Computed values

Within r²SCAN+rVV10, BiTeCl [Pnma] is found to have a mean atomic volume of 30 Å^3/atom.
Ba2AsCl [P63/mmc] was studied in DD-RSH-CAM with spin-orbit coupling, where its theoretical band gap Eg equals 2.3 eV.
orthorhombic Li2MoRuAl4 [Cmmm] was studied in r2SCAN meta-GGA, where its mean atomic volume equals 14 Å^3/atom.
hexagonal Na4AgAuBi2 [P-6m2] was studied in HSE06 hybrid DFT, where its theoretical band gap Eg equals 0.0 eV.
Ni3Ga4Al3 [Im-3m] was studied in r2SCAN meta-GGA, where its net magnetization equals 0.0 μB/atom.
LiNO2 [Imm2] was studied in r²SCAN+D4, where its mean atomic volume equals 10 Å^3/atom.
cubic Li2PtSi [F-43m] was studied in r2SCAN meta-GGA, where its average C_abs/V of a small sphere in water (λ = 700–1350 nm) equals 1.5 μm² per μm³ and its average C_abs/V of a small sphere in water (λ = 400–700 nm) equals 50.2 μm² per μm³.
Within r²SCAN, from the Fermi surface, tetragonal HfSbTe [P4/nmm] is found to have an average Drude plasma frequency of 4.14 eV.
Within HSE06 hybrid DFT, rhombohedral Na4CdP2 [R-3m] is found to have a theoretical minimum direct energy gap of 1.62 eV.
tetragonal LiSrN [P4/nmm] was studied in r²SCAN+rVV10, where its density ρ equals 4.34 g cm⁻³ and its cohesive energy of the solid equals 3.35 eV per atom.
PrPdIn5 [P4/mmm] was studied in r²SCAN+rVV10, where its formation energy equals -0.6 eV per atom.
orthorhombic ZnAl2As4 [Pna2_1] (temperature: 300, bands: hse06, carriers: holes, doping: 19) was studied in r²SCAN's bands fitted to HSE06's (with spin-orbit coupling), where its input bandgap (HSE06+SOC) equals 1.87 eV.
cubic CoS2 [Pa-3] was studied in r2SCAN meta-GGA, where its formation energy equals -0.5 eV per atom. In the lab, CoS2 (Pa-3) shows a formation enthalpy of -33.5 kcal/mol (298 K).
Si2O(PO4)2 [C2/m] was studied in r2SCAN meta-GGA, where its theoretical band gap Eg equals 6.4 eV.
ReB3 [P-6m2] was studied in r2SCAN meta-GGA, where its density ρ equals 10.81 g cm⁻³, its E_compound − E_competing phases equals 28 meV/atom, its cohesive energy of the solid equals 6.84 eV per atom and its total DOS at the Fermi energy equals 0.15 per eV per atom.
K2LiGaF6 [Fm-3m] was studied in r²SCAN, of the electrons alone, at long wavelengths, where its n equals 1.450 and its optical anisotropy Δn equals 0.000.
trigonal WB2Se3S [P3m1] was studied in a model fitted to full electron-phonon transport (PBEsol, on bands fitted to HSE06's), where its optimised power factor S²σ for hole doping (directional mean, model calibrated on full matrix elements) equals 19 μW/(cm K²).
Within PET-OMAD, Reuss's bound at 300 K (on a structure that the potential relaxed and DFT didn't), Na2ZnSiS4 [I-42m] is found to have a Reuss-averaged bulk modulus BR at room temperature (ML potential) of 30 GPa.
Within r²SCAN+D4, orthorhombic YBi2O3Cl3 [Pmmn] is found to have a density ρ of 6.63 g cm⁻³ and an E_compound − E_competing phases of 0 meV/atom.
Within r2SCAN meta-GGA, Ra3Ga3NbSi2O14 [P1] (remark: without LO-TO splitting) is found to have a highest Γ-point phonon frequency of 998 cm⁻¹.
Within r²SCAN+D4, Hg3(SCN)2 [C2/m] is found to have a net magnetization of 0.0 μB/atom.
Within at 0 K, r²SCAN, hexagonal LiBaP [P-6m2] is found to have a maximum clamped Pockels coefficient r^S of 7.01 pm/V, a maximum n³r (clamped) of 127.8 pm/V and a n³r^S/ε in the optimum orientation (ε ∥ applied field) of 9.15 pm/V.
orthorhombic NaHg [Cmcm] was studied in r2SCAN meta-GGA, where its mean atomic volume equals 25 Å^3/atom. Experimentally, it has a volume of 25.26 Å³/atom (diffraction).
Ba2ScO3F [I4mm] was studied in HSE06 hybrid DFT, where its theoretical band gap Eg equals 5.0 eV.